Calculated properties

InGaAlSb3 (Imm2) | HSE06@PBE | calculated lowest direct bandgap 0.894 eV
MgGa2GeN4 (Pmm2), +2% biaxial strain in the (001) plane, other dimensions held | HSE06@PBE | calculated lowest direct bandgap 2.177 eV
tetragonal LiLaTi<sub>2</sub>O<sub>6</sub> (I-42m, No. 121), at 9 GPa | PBEsol | calculated lowest direct bandgap 2.253 eV
monoclinic ordered Hf<sub>0.25</sub>Ti<sub>0.75</sub>O<sub>2</sub> (C2/m, No. 12), -1.5% uniaxial strain along [001] | WC | calculated lowest direct bandgap 1.838 eV
cubic potassium hexabromostannate (Fm-3m, No. 225), +0.75% biaxial strain in the (001) plane | LDA | calculated lowest direct bandgap 0.813 eV
hexagonal ordered Ge<sub>0.5</sub>Si<sub>0.5</sub>C (P6<sub>3</sub>mc, No. 186), on the lattice of SnSiC2 | GW (G₀W₀@PBE) | calculated lowest direct bandgap 3.301 eV
In4P2AsSb (P-4m2), at 2 GPa | HSE06 | calculated lowest direct bandgap 0.591 eV
ordered GaSe<sub>0.5</sub>S<sub>0.5</sub>, nanosheet | HSE06@PBE | calculated lowest direct bandgap 2.975 eV
orthorhombic ordered Ge<sub>0.25</sub>Si<sub>0.75</sub> (Cmcm, No. 63), +3% uniaxial strain along [001] | PBEsol | calculated lowest direct bandgap 0.208 eV
hexagonal BaAlBO<sub>3</sub>F<sub>2</sub> (P-62c, No. 190), -0.5% biaxial strain in the (0001) plane | PBE0@PBE | calculated lowest direct bandgap 9.204 eV [lab value: unstrained BaAlBO3F2 (P-62c): optical gap 7.52 eV (UV absorption edge)]
tetragonal ordered Mg<sub>0.5</sub>Hg<sub>0.5</sub>I<sub>2</sub> (P-4m2, No. 115) | PBE+D3(BJ) | calculated lowest direct bandgap 1.801 eV
GeBi2Sb2Te7 (P-3m1) | HSE06@PBE (remark: doubtful: the step to a band edge, which was taken from another method's bands, may not hold here) | calculated lowest direct bandgap 0.442 eV
trigonal ordered Ga<sub>0.5</sub>Al<sub>0.5</sub>N (P3m1, No. 156), +2% biaxial strain in the (0001) plane | HSE06@PBE | calculated lowest direct bandgap 3.908 eV
rhombohedral Ag<sub>2</sub>SnWO<sub>6</sub> (R-3, No. 148) | HSE06@PBE | calculated lowest direct bandgap 3.822 eV
alpha-rhodium(III) oxide, +0.5% biaxial strain in the (10-10) plane | WC | calculated lowest direct bandgap 0.841 eV [lab value: unstrained Rh2O3 (III, Pbca): band gap 1.2 eV]
cubic strontium hafnate (Pm-3m, No. 221) | HSE06 | calculated lowest direct bandgap 5.070 eV [lab value: SrHfO3 (Pnma): band gap 6.1 eV (film, spectroscopic ellipsometry)]
tetragonal Ga<sub>2</sub>AlN<sub>3</sub> (I-4m2, No. 119) | GW (G₀W₀@PBE) | calculated lowest direct bandgap 3.813 eV [lab value: Ga2AlN3 (alloy, P63mc): band gap 4.09 eV (film, photoluminescence peak)]
germanium monosulfide, nanosheet | HSE06@PBE | calculated lowest direct bandgap 2.000 eV
ordered W<sub>0.5</sub>Mo<sub>0.5</sub>Se<sub>2</sub>, nanosheet | HSE06@PBE | calculated lowest direct bandgap 2.086 eV
BaPbTi2O6 (Amm2) | PBE | calculated lowest direct bandgap 2.763 eV
Al2PAs (P-4m2), +5.4% shear strain between [100] and [001] | PBEsol | calculated lowest direct bandgap 1.128 eV
GeSnO4 (Cmmm) | PBEsol | calculated lowest direct bandgap 0.967 eV
tetragonal perovskite barium titanate, +2.4% uniaxial strain along [110], other dimensions held | PBE | calculated lowest direct bandgap 2.133 eV [lab value: unstrained BaTiO3 (tetragonal, P4mm): smallest direct gap 3.05 eV (single crystal, 298 K, from k^2 extrapolation, optical absorption edge)]
orthorhombic boron nitride (Fmm2, No. 42), +1.5% biaxial strain in the (010) plane | PBE | calculated lowest direct bandgap 4.385 eV [lab value: BN (hexagonal (layered), P63/mmc): smallest direct gap 6.42 eV (film, 300 K, photocurrent excitation spectroscopy)]
β-NaFeO2-type zinc germanium nitride, +3% shear strain between [001] and [010] | HSE06@PBE | calculated lowest direct bandgap 3.248 eV [lab value: unstrained ZnGeN2 (Pna21): band gap 3.4 eV (photoluminescence)]
alpha-beryllium bromide, +3% uniaxial strain along [001], other dimensions held | HSE06@PBE | calculated lowest direct bandgap 6.551 eV
tetragonal Cs<sub>2</sub>CdPbBr<sub>6</sub> (P4/mmm, No. 123), +1.5% biaxial strain in the (100) plane | HSE06@PBE | calculated lowest direct bandgap 2.654 eV
Mg2Zn4SSe5 (P3m1), +1.6% biaxial strain in the (0001) plane, other dimensions held | HSE06@PBE | calculated lowest direct bandgap 2.363 eV
monoclinic ordered In<sub>0.5</sub>GaAl<sub>0.5</sub>O<sub>3</sub> (Cm, No. 8) | r2SCAN | calculated lowest direct bandgap 3.046 eV
trigonal YbMg<sub>2</sub>SbBi (P3m1, No. 156), -2.25% uniaxial strain along [0001], other dimensions held | HSE06 (remark: 4f levels left out) | calculated lowest direct bandgap 1.415 eV
Li4Br3Cl (Pm-3m) | HSE06@PBE | calculated lowest direct bandgap 6.326 eV
rhombohedral ordered Ga<sub>0.5</sub>Al<sub>0.5</sub>As<sub>0.5</sub>Sb<sub>0.5</sub> (R3m, No. 160), -1% biaxial strain in the (0001) plane | PBE | calculated lowest direct bandgap 0.305 eV